Simulation summary

## Cd3Se2Te (space group P3m1)
PBEsol results
cell volume per atom: 30.1 Å³ per atom

## TaSiC2 (space group P6_3mc, hexagonal)
PBEsol results
lowest Γ-point phonon frequency excluding acoustic modes (imaginary reported as negative): 54.36 cm⁻¹

## NiSi (space group Fm-3m, cubic)
PBE results
remark: doubtful: it includes the strain energy of another functional's geometry
energy relative to the Pnma phase: 518.5 meV per atom

## BaAu2 (space group P6/mmm)
PET-MAD-S 1.6 (machine-learned potential) results
cell volume per atom: 28.2 Å³ per atom
experimental value: volume = 27.44 Å³/atom (diffraction)

## Al5PAs2Sb2 (space group R3m, rhombohedral), using the Ga5PAs2Sb2 cell parameters
PBEsol results
CBM effective mass: 0.34 m_e

## anatase TiO2 (space group I41/amd), +0.8% biaxial strain in the (100) plane
mBJ results
CBM effective mass: 0.87 m_e
experimental value: unstrained TiO2 (anatase, I41/amd): electron mass = 1 m_e (single crystal)

## Ti2Ta2Ru5Ni (space group P4mm, tetragonal)
LDA results
mean density of states in a window of roughly ±0.2 eV centred on EF: 0.750 states/eV per atom
maximum spin magnetic moment on a single atom: 0.001 μ_B

## Al2S3 (space group Cc, monoclinic)
PBEsol results
remark: doubtful
CBM effective mass: 0.29 m_e

## Sn2S3Se (space group P3m1), +0.75% biaxial strain in the (0001) plane
PET-OMAD-S+D3(BJ) (machine-learned potential) results
strain energy per atom: 1.091 meV per atom
⟨σ∥⟩ (tension positive): 1.049 GPa

## ZrWMo2N4 (space group P2/m, monoclinic), under uniaxial strain of +1.5% in the [010] direction
PBEsol results
mean density of states in a window of roughly ±0.2 eV centred on EF: 0.448 states/eV per atom
strain energy per atom: 2.962 meV per atom
tension-positive uniaxial stress: 5.991 GPa

## HfTiGe2O8 (space group Immm, orthorhombic)
RPBE results
cell volume per atom: 11.0 Å³ per atom

## HoMn3InSe6 (space group P1, triclinic)
PBE results
E_form: -0.97 eV atom⁻¹

## PtIr7Ge7Si (space group Cm, monoclinic)
r²SCAN results
mean density of states in a window of roughly ±0.4 eV centred on EF: 0.360 states/eV per atom

## hexagonal WSi2 (space group P6222), -4.5% biaxial strain in the (0001) plane
PBEsol results
lowest Γ-point phonon frequency excluding acoustic modes (imaginary reported as negative): 152.7 cm⁻¹

## ScAsO4 (space group I-4)
revPBE+D3(BJ)-ATM results
CBM effective mass: 1.60 m_e

## CsCl-type RuSi (space group Pm-3m)
LDA results
E_form: -0.69 eV atom⁻¹
experimental value: RuSi (phase not stated): formation enthalpy = -67 kJ/mol (298 K)

## Hg2NBr (space group R3m, rhombohedral)
PET-OMat-S+D3(BJ) (machine-learned potential) results
E_form: 0.38 eV atom⁻¹
experimental value: Hg2NBr (phase not stated): formation enthalpy = 15 kcal/mol

## 2H-GaAgO2
PBE results
static relative permittivity: 11.5

## Co4B3 (space group C2/c, monoclinic), under uniaxial strain of -3% in the [010] direction
PET-OMat-S (machine-learned potential) results
strain energy per atom: 6.158 meV per atom
tension-positive uniaxial stress: -7.815 GPa

## antifluorite Rb2O (space group Fm-3m, cubic)
PBE results
remark: doubtful
hole effective mass mh* harmonically averaged over directions: 3.490 m_e

## BP (space group P-6m2, hexagonal)
GFN1-xTB (tight binding) results
shear modulus (VRH average): 37.37 GPa
VRH Young's modulus: 96.24 GPa
single-crystal elastic constant C11: 411.7 GPa
single-crystal elastic constant C12: 155.6 GPa
single-crystal elastic constant C13: 2.34 GPa
experimental value: BP (F-43m): shear modulus = 157 GPa (polycrystal, derived from nanoindentation modulus and X-ray bulk modulus), Young's modulus = 324 GPa

## CsPbClI2 (space group Pmmm)
PET-OMat-S (machine-learned potential) results
E_form: -1.30 eV atom⁻¹

## rhombohedral Al4C3, -1.6% biaxial strain parallel to (0001)
PET-OMat-S (machine-learned potential) results
strain energy per atom: 8.276 meV per atom
⟨σ∥⟩ (tension positive): -7.273 GPa

## YSc6InN8 (space group C2/m)
PET-OMAD-S (machine-learned potential) results
lowest Γ-point phonon frequency excluding acoustic modes (imaginary reported as negative): 126.8 cm⁻¹